Within r2SCAN meta-GGA, elpasolite ScNaCs<sub>2</sub>Br<sub>6</sub> is found to have an atomic volume of 34.2 Å^3/atom. ZnAgAu<sub>2</sub>Ti<sub>2</sub>Mg<sub>2</sub> (P-4m2) was studied in r2SCAN+SOC, where its atomic volume equals 16.7 Å^3/atom. Within r2SCAN+D3(BJ), InCu<sub>4</sub>La (F-43m) (-1% (001) biaxial strain) is found to have an atomic volume of 16.1 Å^3/atom. Experiment gives TaCo2 (Fd-3m) a volume of 12.59 Å³/atom (diffraction). TaCo2 (Cmmm) was studied in r2SCAN meta-GGA, where its atomic volume equals 12.4 Å^3/atom. In5Al2As5Sb2 (R3m) was studied in PET-MAD-S 1.6 (machine-learned potential), where its atomic volume equals 28.6 Å^3/atom. Experimentally, unstrained SnZnCu2Se4 (I-42m) has a volume of 22.93 Å³/atom (diffraction). Within PET-OMAD-S (machine-learned potential), SnZnCu<sub>2</sub>Se<sub>4</sub> (I-42m) (ε_[110] = -2.4%, uniaxial) is found to have an atomic volume of 22.4 Å^3/atom. Within GGA-PBEsol, SnIn<sub>2</sub>TeO<sub>8</sub> (Cmmm) (pressurized to 2 GPa) is found to have an atomic volume of 12.3 Å^3/atom. Within TM, Sr<sub>3</sub>BaO<sub>3</sub> (R3m) is found to have an atomic volume of 27.6 Å^3/atom. Within optB88-vdW, Co<sub>3</sub>FeCa<sub>2</sub>Si<sub>2</sub>P<sub>2</sub> (C2) is found to have an atomic volume of 14.6 Å^3/atom. Within r2SCAN meta-GGA, In<sub>2</sub>CdSiAs<sub>3</sub>P (Cm) is found to have an atomic volume of 25.5 Å^3/atom. Within AM05, AuBaGe<sub>2</sub> (R-3m) is found to have an atomic volume of 24.1 Å^3/atom. Experiment gives unstrained Y2Ge2O7 (P41212) a volume of 13.02 Å³/atom (diffraction). Within GGA-PBEsol, Y<sub>2</sub>Ge<sub>2</sub>O<sub>7</sub> (C2/m) (+2% (001) biaxial strain) is found to have an atomic volume of 14.2 Å^3/atom. In experiments on unstrained ZrB2 (P6/mmm), the volume is 10.18 Å³/atom (diffraction). Within MS1, AlB2-type ZrB<sub>2</sub> (-0.5% (10-10) biaxial strain) is found to have an atomic volume of 10.2 Å^3/atom. Within r2SCAN meta-GGA, Ta2PdSb3 (P-4m2) is found to have an atomic volume of 20.3 Å^3/atom. Within GGA-PBEsol, Pb<sub>2</sub>Cd<sub>3</sub>MgO<sub>8</sub> (R-3m) is found to have an atomic volume of 13.9 Å^3/atom. Ba2TiMnSe6 (P-3m1) (+0.75% biaxial strain in the (0001) plane) was studied in GGA-PBEsol (remark: not the ground state), where its atomic volume equals 24.4 Å^3/atom. Within r2SCAN meta-GGA, SnHgAg<sub>2</sub>S<sub>3</sub>Se (Cm) is found to have an atomic volume of 25.5 Å^3/atom. TaZr<sub>3</sub>C<sub>2</sub>N<sub>2</sub> (R-3m) (-1.5% (0001) biaxial strain) was studied in HSE06 hybrid DFT, where its atomic volume equals 11.6 Å^3/atom. Within PET-MAD-S 1.6 (machine-learned potential), AlLa<sub>3</sub>O (Pm-3m) is found to have an atomic volume of 25.1 Å^3/atom. CsKAgSb (Ama2) was studied in PET-OMAD-S (machine-learned potential), where its atomic volume equals 36.9 Å^3/atom. Within r2SCAN+rVV10, Ru<sub>2</sub>LaB<sub>2</sub> (Fddd) is found to have an atomic volume of 15.0 Å^3/atom. Within MACE-MPA-0 (machine-learned potential), CuBa<sub>2</sub>O<sub>3</sub> (Immm) (-0.75% (001) biaxial strain) is found to have an atomic volume of 17.3 Å^3/atom. ZnHgCd<sub>3</sub>STe<sub>4</sub> (Cm) was studied in MACE-MPA-0 (machine-learned potential), where its atomic volume equals 33.1 Å^3/atom. Within AM05, Cd3ZnS4 (P-43m) (at 6 GPa) is found to have an atomic volume of 21.5 Å^3/atom.